Formula; Space group; System; measured; Functional; Remark; Cell volume per atom [Å³ per atom]
SrBi2O6; P-31m; uniaxial strain ∥ [11-20]: +3%; unstrained SrBi2O6 (P-31m): volume = 15.77 Å³/atom (diffraction); MS1; -; 16.6
NbMoIr2Co4; Cmmm; -; -; SevenNet-0 (machine-learned potential); -; 13.0
CHP5O3; Cc; -; -; SevenNet-0+D3(BJ) (machine-learned potential); doubtful: it relaxed to a cell whose proportions differ from the given one's by over 8%; 13.0
UCuGa; P-62m; -; -; GAM; doubtful: it relaxed to a cell whose proportions differ from the given one's by over 8%; 19.6
Ta2Os; P-3m1; -; -; PBEsol; -; 16.2
zinc blende GaN; -; uniaxial strain ∥ [110]: +1.6%; unstrained GaN (P63mc): volume = 11.52 Å³/atom (diffraction); PBEsol; -; 11.5
MgCu2SiS2Se2; C2; -; -; LDA; -; 19.5
Zr2S3Se; Fmm2; 12 GPa; -; HSE06+D3(BJ); -; 16.4
Ti2Rh; I4/mmm; -; -; SevenNet-0 (machine-learned potential); -; 15.5
La2Nb2C3; C2/m; -; -; optPBE-vdW; -; 17.8
CaZrPb2O6; F-43m; -; -; PBEsol; -; 14.4
Ag2InAlSSe3; P1; -; -; HSE06; -; 25.5
ZnCdTe2; P-4m2; -1.5% uniaxial strain along [110]; -; PBEsol; -; 30.9
AgCuS; Cmcm; -; volume = 18.00 Å³/atom (diffraction); r²SCAN; -; 18.3
wolframite-type GaTaO4; P2/c; (010) in-plane biaxial strain of -1%; -; PET-OMAD-S (machine-learned potential); -; 10.5
Ru4CuPt3Al8; I4/mmm; -; -; r²SCAN; -; 13.5
Re2SSe3; P3m1; -; -; LDA; doubtful: it relaxed to a cell whose proportions differ from the given one's by over 8%; 18.0
SbAl4PAs4; Imm2; -; -; MACE-MPA-0 (machine-learned potential); -; 24.3
D022 VNi3; -; -; volume = 11.14 Å³/atom (diffraction); SevenNet-l3i5 (machine-learned potential); -; 11.1
Ca2ScBiO6; R-3; -; -; TPSS; -; 13.6
Fe6InGaB; P-6; spin polarization neglected; -; r²SCAN+rVV10; -; 11.1
hexagonal close-packed Rh; -; -; Rh (Fm-3m): volume = 13.75 Å³/atom (diffraction); MEAM (force field); -; 13.7
Cd3GeS3Te; Amm2; (001) in-plane biaxial strain of -1.5%; -; r²SCAN; -; 26.3
Rb2AgLaCl6; Fm-3m; -; -; r²SCAN; -; 32.4